{"compound": "CsZnScTe₃", "space_group": "#63", "method": "r²SCAN", "G-modulus [GPa]": 15, "Young's modulus [GPa]": 36}
{"compound": "LuZr2As3", "space_group": "P63/mmc", "method": "r²SCAN", "G-modulus [GPa]": 69, "Young's modulus [GPa]": 171}
{"compound": "TaPt₃", "space_group": "#221", "method": "PBEsol", "G-modulus [GPa]": 77, "Young's modulus [GPa]": 213}
{"compound": "WC-type niobium mononitride", "method": "r²SCAN", "G-modulus [GPa]": 225, "Young's modulus [GPa]": 551, "measured": "NbN (hexagonal epsilon, P63/mmc): Young's modulus 510 GPa (ceramic, 300 K, ultrasonic measurements); NbN (phase not stated): shear modulus 156 GPa (isotropic average)"}
{"compound": "Ca₈Sb₂Te₅", "space_group": "#63", "method": "r2SCAN+rVV10", "G-modulus [GPa]": 16, "Young's modulus [GPa]": 43}
{"compound": "Bi₃Fe₅O₁₂ garnet", "method": "r2SCAN+U", "G-modulus [GPa]": 56, "Young's modulus [GPa]": 148}
{"compound": "Al₅Mo₇N₁₄", "space_group": "#63", "method": "PBEsol", "G-modulus [GPa]": 202, "Young's modulus [GPa]": 490}
{"compound": "LiInOF₂", "space_group": "#62", "method": "r2SCAN+rVV10", "G-modulus [GPa]": 30, "Young's modulus [GPa]": 79}
{"compound": "RbTaNb2O8", "space_group": "Cmcm", "method": "r2SCAN+rVV10", "G-modulus [GPa]": 18, "Young's modulus [GPa]": 49}
{"compound": "Sn₂Nb₂O₇", "space_group": "#1", "method": "r2SCAN+rVV10", "G-modulus [GPa]": 39, "Young's modulus [GPa]": 98}
{"compound": "TiMn", "space_group": "#221", "method": "r²SCAN", "G-modulus [GPa]": 53, "Young's modulus [GPa]": 133}
{"compound": "Na₂Ba₃O₄", "space_group": "#164", "method": "r2SCAN+rVV10", "G-modulus [GPa]": 25, "Young's modulus [GPa]": 67}
{"compound": "BaSrSc2Rh4", "space_group": "P4/mmm", "method": "r²SCAN", "G-modulus [GPa]": 28, "Young's modulus [GPa]": 76}
{"compound": "NiRuPt₄", "space_group": "#156", "method": "r²SCAN", "G-modulus [GPa]": 95, "Young's modulus [GPa]": 253}
{"compound": "cubic perovskite lithium barium hydride", "method": "r²SCAN", "G-modulus [GPa]": 41, "Young's modulus [GPa]": 91}
{"compound": "CuAlI4", "space_group": "I-4", "method": "r2SCAN+rVV10", "G-modulus [GPa]": 10, "Young's modulus [GPa]": 24}
{"compound": "Nb₄W₂AgBi", "space_group": "#63", "method": "r²SCAN", "G-modulus [GPa]": 26, "Young's modulus [GPa]": 74}
{"compound": "Sr3PoO6", "space_group": "P21/c", "method": "r²SCAN", "G-modulus [GPa]": 49, "Young's modulus [GPa]": 127}
{"compound": "Lu₂Mn₃O₆", "space_group": "#2", "method": "r²SCAN", "G-modulus [GPa]": 49, "Young's modulus [GPa]": 130}
{"compound": "sodium cuprate(III)", "space_group": "#63", "method": "r²SCAN", "G-modulus [GPa]": 27, "Young's modulus [GPa]": 69}
{"compound": "ordered Mg₀.₇Zn₀.₃O", "space_group": "#47", "method": "r²SCAN", "G-modulus [GPa]": 111, "Young's modulus [GPa]": 274}
{"compound": "KSc₄As₂Te₃", "space_group": "#194", "method": "r²SCAN", "G-modulus [GPa]": 36, "Young's modulus [GPa]": 89}
{"compound": "Ni5InTe2", "space_group": "I4/mmm", "method": "r²SCAN", "G-modulus [GPa]": 23, "Young's modulus [GPa]": 56}
{"compound": "La₂YbAlBr₃", "space_group": "#123", "method": "r2SCAN+rVV10", "G-modulus [GPa]": 25, "Young's modulus [GPa]": 61}